Compound; Symmetry; Case; Functional; Remark; Result; measured
ordered Sn₀.₅Si₀.₁₂₅Ge₀.₃₇₅; P3m1; biaxially strained by +1.5% in the (0001) plane; GGA-PBEsol; -; volume 29 Å³/atom; -
Sn₂Ni₂CuAg₃; P4̄m2; uniaxial strain ε = -0.8% along [100]; GGA-PBE; -; "lattice constant c 6.996 Å; density 9.469 g/cm³; mean distance to the nearest neighbour 2.745 Å; shortest distance from Sn to its first shell of neighbours 2.714 Å; longest distance from Sn to its first shell of neighbours 3.324 Å; mean transverse strain 0.360 %"; -
ordered W₀.₅Mo₀.₅SeTe; P3m1; -; rVV10; -; energy of formation -0.3 eV/atom; -
Hf3ZrO8; Pmm2; -; GGA-PBE; doubtful; hole mass (harmonic mean over directions) 1.264 m_e; -
Se₅Te; C2; -; HSE; -; calculated smallest direct gap 0.935 eV; -
H₄MgO₂Cl₂; C2/m; -; PBE+U; -; calculated smallest direct gap 5.502 eV; -
FeOCl-type zirconium nitride chloride; -; -; GW (G0W0@PBE); -; calculated band gap 3.0 eV; ZrNCl (R-3m): band gap 2.5 eV
Sn; Pm-3m; -; PET-OMAD-S (machine-learned potential); -; highest zone-centre vibration of the computed cell 120.2 cm⁻¹; -